How well do first-principles methods describe CrUO4 (Pbcn)?

Volume: calculated: r²SCAN+U 12.25 Å³/atom; DFT-r2SCAN 12.19 Å³/atom; DFT-HSE06 12.1 Å³/atom | lab: 12.09 Å³/atom (diffraction)